First-principles data

At the r2SCAN+D3(BJ)-ATM level, ordered TiTaSe0.5S0.5 (space group Imma, orthorhombic) shows a N(E) within ~0.4 eV of EF of 0.521 states/eV per atom and an alloy formation enthalpy from the P4/nmm parent compounds TiTaSe and TiTaS of 4.131 meV/atom.
At the PBEsol+SOC level, RhCo4 (space group I4/m, tetragonal) shows a N(E) within ~0.4 eV of EF of 1.307 states/eV per atom, a maximum spin magnetic moment on a single atom of 1.749 μ_B and a highest atom-resolved orbital moment mL in absolute value of 0.081 μ_B.
According to DFT-r2SCAN, ordered VSi0.75Ge0.25 (space group R3, rhombohedral) has a N(E) within ~0.4 eV of EF of 0.551 states/eV per atom, a highest Gamma-point phonon wavenumber of the calculated cell of 460.2 cm⁻¹ and an alloy formation enthalpy from the P213 parent compounds VGe and VSi of 8.186 meV/atom.
According to DFT-PBEsol, FePdNi2B2 (space group Fmm2) (remark: not the ground state) has a N(E) within ~0.4 eV of EF of 0.770 states/eV per atom, a spin polarization near the Fermi level of -27.18 % and a maximum spin magnetic moment on a single atom of 1.894 μ_B.
At the rev-vdW-DF2 level, VZrGe (space group I4/mmm, tetragonal) shows a N(E) within ~0.4 eV of EF of 0.665 states/eV per atom.
At the HISS level, B3P2Bi (space group P3m1, trigonal) (with the lattice vectors of B3P2Sb) shows a N(E) within ~0.4 eV of EF of 0.041 states/eV per atom.
According to DFT-r2SCAN, Ta2Si (space group I4/mcm, tetragonal) has a N(E) within ~0.4 eV of EF of 0.547 states/eV per atom.
According to DFT-r2SCAN, TlMoHf2 (space group Cmmm, orthorhombic) has a N(E) within ~0.4 eV of EF of 0.514 states/eV per atom and a highest Gamma-point phonon wavenumber of the calculated cell of 211.1 cm⁻¹.
According to r2SCAN+SOC, Ba2SrCu3O6 (space group C2/m) (remark: doubtful: the average over energy may be far from the value at the Fermi level itself, and can even change the other way) has a N(E) within ~0.4 eV of EF of 0.199 states/eV per atom.
According to DFT (LDA), Ti3WSSe7 (space group Pm) has a N(E) within ~0.4 eV of EF of 0.577 states/eV per atom.
At the DFT-PBEsol level, γ′-AlNi3 (space group Pm-3m, cubic) shows a N(E) within ~0.4 eV of EF of 0.955 states/eV per atom, a spin polarization near the Fermi level of -24.21 % and a maximum spin magnetic moment on a single atom of 0.250 μ_B. In the lab, AlNi3 (Pm-3m) shows an ordered moment of 0.075 μB (cubic Cu3Au type (L1_2), for Ni, magnetisation).
According to vdW-DF2, Al6Ga3ZrHf2 (space group Fmmm, orthorhombic) has a N(E) within ~0.4 eV of EF of 0.321 states/eV per atom.
At the DFT-HSE06 level, In6Al2N5As3 (space group Cm) shows a N(E) within ~0.4 eV of EF of 0.056 states/eV per atom.
At the DFT-r2SCAN level, ordered AlP0.25As0.75 (space group C2/m, monoclinic) shows a N(E) within ~0.4 eV of EF of 0.303 states/eV per atom and a highest Gamma-point phonon wavenumber of the calculated cell of 313.6 cm⁻¹.
At the HSE03 level, PdPt2Cr (space group P4/mmm, tetragonal) shows a N(E) within ~0.4 eV of EF of 0.793 states/eV per atom, a spin polarization near the Fermi level of 44.70 % and a maximum spin magnetic moment on a single atom of 3.551 μ_B.
At the DFT-HSE06 level, ordered Cu2GeSe0.5S0.5Te2 (space group Cm, monoclinic) shows a N(E) within ~0.4 eV of EF of 0.162 states/eV per atom and an alloy formation enthalpy from the Imm2 parent compounds Cu2GeSeTe2 and Cu2GeSTe2 of 1.345 meV/atom.
According to DFT-PBEsol, bcc Ta has a N(E) within ~0.4 eV of EF of 1.326 states/eV per atom, a direction-averaged ωp of 9.103 eV and a product of resistivity and electron mean free path, averaged over directions of 4.122 10⁻¹⁶ Ω m². When it is measured, the plasma energy is 6.2 eV.
According to DFT-r2SCAN, Sn4CoMnCr6 (space group I4mm, tetragonal) (remark: doubtful) has a N(E) within ~0.4 eV of EF of 0.673 states/eV per atom, a spin polarization near the Fermi level of 46.48 % and a maximum spin magnetic moment on a single atom of 2.654 μ_B.
At the WC level, Zn2Au8ScHf (space group P-1, triclinic) (at p = 4.5 GPa) shows a N(E) within ~0.4 eV of EF of 0.337 states/eV per atom.
According to DFT-r2SCAN, GaMo3C2 (space group P63/mmc, hexagonal) has a N(E) within ~0.4 eV of EF of 0.651 states/eV per atom.
At the HISS level, ordered SrMo0.5W0.5O3 (space group P-1, triclinic) (remark: doubtful: this method may have relaxed the cell to another structure than the given one) shows a N(E) within ~0.4 eV of EF of 0.162 states/eV per atom.
According to DFT-r2SCAN, Pt4Ir (space group I4/m, tetragonal) has a N(E) within ~0.4 eV of EF of 1.334 states/eV per atom.
According to DFT-r2SCAN, ordered PbS0.75Se0.75Te0.5 (space group P3m1, trigonal) has a N(E) within ~0.4 eV of EF of 0.470 states/eV per atom.
At the DFT-r2SCAN level, Pt3La2Ca (space group P4/mmm, tetragonal) shows a N(E) within ~0.4 eV of EF of 0.491 states/eV per atom and a highest Gamma-point phonon wavenumber of the calculated cell of 210.3 cm⁻¹.
According to DFT-PBEsol, Pt9Ti2Hf (space group P-3m1, trigonal) has a N(E) within ~0.4 eV of EF of 0.596 states/eV per atom, a modulus of rigidity (Hill average) of 122.2 GPa, a Hill Young's modulus EH of 317.5 GPa, a highest Gamma-point phonon wavenumber of the calculated cell of 225.5 cm⁻¹, an alloy formation enthalpy from the Pm-3m parent compounds TiPt3 and HfPt3 of 8.295 meV/atom and a VRH Poisson's ratio of 0.299.
According to WC, InAgSc (space group Amm2, orthorhombic) has a N(E) within ~0.4 eV of EF of 0.723 states/eV per atom.
At the DFT (LDA) level, B5Al3P5As3 (space group P3m1, trigonal) shows a N(E) within ~0.4 eV of EF of 0.080 states/eV per atom.
At the DFT-HSE06 level, ordered MgZn0.25Cd0.75Ga (space group P-43m, cubic) shows a N(E) within ~0.4 eV of EF of 0.316 states/eV per atom.
At the DFT-PBEsol level, Nb3C2As (space group P63/mmc, hexagonal) shows a N(E) within ~0.4 eV of EF of 0.488 states/eV per atom, a modulus of rigidity (Hill average) of 133.2 GPa, a Hill Young's modulus EH of 336.8 GPa, an elastic constant C11 of 381.1 GPa, an elastic constant C12 of 110.6 GPa and an elastic constant C13 of 198.1 GPa.
At the DFT-r2SCAN level, Hf3FeMn2Sb6 (space group P-31m, trigonal) shows a N(E) within ~0.4 eV of EF of 0.443 states/eV per atom, a spin polarization near the Fermi level of -13.49 %, a highest Gamma-point phonon wavenumber of the calculated cell of 200.1 cm⁻¹, a maximum spin magnetic moment on a single atom of 4.074 μ_B and an alloy formation enthalpy from the P-3m1 parent compounds MnHfSb2 and FeHfSb2 of -13.56 meV/atom.
At the DFT-r2SCAN level, InAg4 (space group I4/m, tetragonal) shows a N(E) within ~0.4 eV of EF of 0.269 states/eV per atom.
According to DFT-PBEsol, Ag2PdSn (space group P4/mmm) has a N(E) within ~0.4 eV of EF of 0.392 states/eV per atom and a highest Gamma-point phonon wavenumber of the calculated cell of 182.6 cm⁻¹.